We ran PET-OMAD-S (machine-learned potential) on CSi2 in P3m1 and found that its volume is 12.8 Å³ per atom.

When VFeSb in F-43m (at 6 GPa) is calculated with r2SCAN, the volume is 15.4 Å³ per atom.

Experimentally, PbSe (Fm-3m) has a volume of 28.67 Å³/atom (298 K, diffraction). When rock-salt lead(II) selenide is calculated with r2SCAN, the volume is 29.5 Å³ per atom.

We ran PBE on Al$_{3}$Ba$_{3}$Ge$_{2}$H$_{3}$Si in R3 and found that its volume is 21.6 Å³ per atom.

When CN$_{3}$Zr$_{4}$ in P4/mmm is calculated with PBEsol, the volume is 12.0 Å³ per atom.

We ran PBE on Ge2Si in I41/amd (+1% biaxial strain in the (001) plane) and found that its volume is 23.0 Å³ per atom.

When AuCl$_{6}$Cs$_{2}$Sb in Fm$\bar{3}$m is calculated with SCAN, the volume is 30.2 Å³ per atom.

We ran r2SCAN on CHfNZr in P3m1 and found that its volume is 12.3 Å³ per atom.

Experimentally, HfN (Fm-3m) has a volume of 11.53 Å³/atom (diffraction). We ran SevenNet-0 (machine-learned potential) on B1 hafnium mononitride and found that its volume is 11.7 Å³ per atom.

In experiments on TaAl3 (I4/mmm), the volume is 15.75 Å³/atom (293 K, diffraction). When D022 tantalum trialuminide is calculated with vdW-DF-cx, the volume is 15.9 Å³ per atom.

We ran r2SCAN+rVV10 on NaN3 in R-3m (-1.6% biaxial strain in the (0001) plane) and found that its volume is 13.5 Å³ per atom.

In experiments on unstrained TaB2 (P6/mmm), the volume is 8.81 Å³/atom (diffraction). When AlB2-type TaB2 in P6/mmm (-2% biaxial strain in the (11-20) plane) is calculated with PET-MAD-S 1.6 (machine-learned potential), the volume is 8.9 Å³ per atom.